First-principles data

Ir3NiSi2 (#115) / r²SCAN / mean atomic volume 14.2 Å^3/atom
MoAl8 (#139) / r²SCAN / mean atomic volume 15.6 Å^3/atom
GaSe2 (#1), uniaxially strained by +2.4% along [100] / HSE / mean atomic volume 27.1 Å^3/atom
CrIr2 (#8) / HSE / mean atomic volume 13.1 Å^3/atom
Ba4CaO5 (#87) / PBEsol+D3 / mean atomic volume 19.0 Å^3/atom
germanium diselenide (#92) / r²SCAN / mean atomic volume 27.9 Å^3/atom
NiAl2Cu5 (#47) / GGA-PBEsol / mean atomic volume 11.9 Å^3/atom
Pb3SnS2Se2 (#25) / PET-OMAD-S (machine-learned potential) / mean atomic volume 26.6 Å^3/atom
Ba2PdSe (#166) / HSE / mean atomic volume 35.9 Å^3/atom
C10H34N4Rb2O22P4 (P-1) / HSE06+D3 / mean atomic volume 9.4 Å^3/atom
KYHfTiO6 (#216) / PET-MAD-S 1.6 (machine-learned potential) / mean atomic volume 12.5 Å^3/atom
Ti10ON (#2) / GGA-PBEsol / mean atomic volume 14.5 Å^3/atom
Li4AlGa3O8 (#1) / MACE-MPA-0 (machine-learned potential) / mean atomic volume 11.1 Å^3/atom
L12 PtNi3 (#221), biaxially strained by -1% in the (111) plane / MACE-MPA-0 (machine-learned potential) / mean atomic volume 12.1 Å^3/atom
HfTi4N5 (#71), uniaxially strained by -0.5% along [010] / GGA-PBEsol / mean atomic volume 9.7 Å^3/atom
SnWS2Se2 (#164) / rev-vdW-DF2 / mean atomic volume 21.7 Å^3/atom
Nb2V6SiGe3 (#5) / GGA-PBEsol / mean atomic volume 14.4 Å^3/atom
SnIn4Se7 (#164) / r2SCAN+rVV10 / mean atomic volume 25.7 Å^3/atom
Mg2CdZnO4 (#156), biaxially strained by +2.4% in the (0001) plane / GGA-PBEsol / mean atomic volume 13.1 Å^3/atom
Hf3Mn2Ag (#123), external pressure of 10 GPa / HSEsol / mean atomic volume 15.7 Å^3/atom
NbSn (#139) / r²SCAN / mean atomic volume 22.6 Å^3/atom
Ti4BC (#74), external pressure of 4 GPa / r²SCAN / mean atomic volume 13.6 Å^3/atom
LaLiCu2Ni2 (#164), biaxially strained by +2% in the (10-10) plane / N12 / mean atomic volume 15.7 Å^3/atom
WAu4 (#139) / AM05 / mean atomic volume 16.5 Å^3/atom
CGa4Cl6O (#160), external pressure of 1 GPa / HSE06+D3 / mean atomic volume 24.8 Å^3/atom
TiNi5 (#65), biaxially strained by -1.5% in the (001) plane / GGA-PBEsol / mean atomic volume 10.8 Å^3/atom
Pb2BiTaO6 (C2/m), -3% biaxial strain in the (100) plane / GGA-PBEsol / mean atomic volume 14.3 Å^3/atom
Al6Si5 (#167), external pressure of 5 GPa / PET-OMAD-S (machine-learned potential) / mean atomic volume 17.9 Å^3/atom
Ni5AlSe2 (#139), biaxially strained by +1.5% in the (001) plane / rev-vdW-DF2 / mean atomic volume 14.7 Å^3/atom
LaSr3Pd (I4mm) / r²SCAN / mean atomic volume 44.4 Å^3/atom
WAlO4 (#12) / GGA-PBEsol / mean atomic volume 9.9 Å^3/atom; vs measured: volume 9.78 Å³/atom (diffraction)
Ge2S3H2 (#148), biaxially strained by +0.75% in the (0001) plane / rev-vdW-DF2 / mean atomic volume 20.6 Å^3/atom